Calculated properties

compound & space group & system & theory & remark & result & experimental value \\
\hline
Na₄SSe & P4/mmm & under biaxial strain of -1% in the (001) plane & r2SCAN+D3(BJ) & - & lowest optical phonon at the zone centre (negative if imaginary) 125.1 cm⁻¹ & - \\
Mg₆Zn₂BN & P4/mmm & - & PBE & - & elastic constant C33 116.7 GPa; elastic constant C44 22.00 GPa & - \\
Ca₂ZrTiO₆ & I4/m & - & r²SCAN & - & computed band gap 3.4 eV & - \\
Na₆STeCl₂ & C2 & keeping the Ag₆STeCl₂ lattice & PBE & - & mean distance to the nearest neighbour 2.638 Å; mean distance from the Na site to its first shell of neighbours 2.960 Å & - \\
NbMoN₂ & P6₃/mmc & under biaxial strain of +1.5% in the (0001) plane & PBE & - & lattice constant a 2.932 Å; lattice constant c 11.49 Å; density 8.419 g/cm³; mean distance to the nearest neighbour 2.194 Å; shortest distance from N to its first shell of neighbours 2.167 Å; longest distance from N to its first shell of neighbours 2.275 Å & - \\
ZnHfO₃ & R3c & - & HSE06 & - & computed band gap 5.2 eV & - \\
AgCu₂Sn & F-43m & - & PBE & - & volume 16 Å³ per atom & - \\
FeCl₂ & C2/m & - & rev-vdW-DF2 & not the ground state & volume 21 Å³ per atom & FeCl2 (R-3m): volume = 21.91 Å³/atom (diffraction) \\
PtCoB₂ & I-4m2 & - & PET-OMat-S (machine-learned potential) & - & lowest optical phonon at the zone centre (negative if imaginary) 45.04 cm⁻¹ & - \\
MgZn₂Te₃ & P-4m2 & under +6.75% shear between [100] and [001] & GLLB-SC & - & computed band gap 2.3 eV & - \\
In5AlP6 & Cm & - & PBEsol & - & formation energy -0.3 eV per atom & - \\
Sr2LaTaO6 & Pmm2 & - & PBEsol & - & volume 17 Å³ per atom & - \\